FrMnBr3 (P63/mmc), (10-10) surface, 19.8 Å film
functional: HSE12s
remark: not the ground state
EA: 1.58 eV

orthorhombic LaYO3 (Pnma), (001) surface, 5.8 Å film
functional: GGA-PBEsol
EA: 2.16 eV

AgZn2AlSe4 (I-42m), (100) surface, 5.8 Å film
functional: GGA-PBEsol
EA: 4.29 eV

AgBaSe3Y (Cmcm), (110) surface, 12.1 Å thick film
functional: r2SCAN+rVV10
EA: 3.10 eV

SeSn (P21/m), 2D form, 1L
functional: r2SCAN meta-GGA
remark: doubtful: the cells may differ in a second way, such as a distortion that only some of them made, so their differences needn't come from the stated change
EA: 3.23 eV
experiment: SeSn (orthorhombic (GeS-type, Pnma)): electron affinity 4.03 eV ((100) face, photoemission plus optical absorption)

F6FrNb (R-3), (11-20) surface, 12.2 Å thick film
functional: TM
EA: 3.93 eV

Ir2S3 (Pbcn), (010) surface, 12.0 Å thick film
functional: vdW-DF2
EA: 5.25 eV

Al5N6Sc (P31m), (10-10) surface, 4.8 Å thick film
functional: HSE06 hybrid DFT
EA: 2.96 eV

As2PdY2 (P63mc), (11-20) surface, 8.5 Å thick film
functional: GGA-PBEsol
EA: 3.71 eV

Br6K2V (C2/m), (001) surface, 11.8 Å thick film
functional: HISS
remark: doubtful: this k-mesh is coarse for a metal
EA: 4.90 eV

CdGa4SSb4 (R3m), (11-20) surface, 8.6 Å thick film
functional: HSE06 hybrid DFT
EA: 3.66 eV

Ag2GeTe3 (Cmc21), (110) surface, 6.6 Å thick film
functional: r2SCAN meta-GGA
EA: 4.36 eV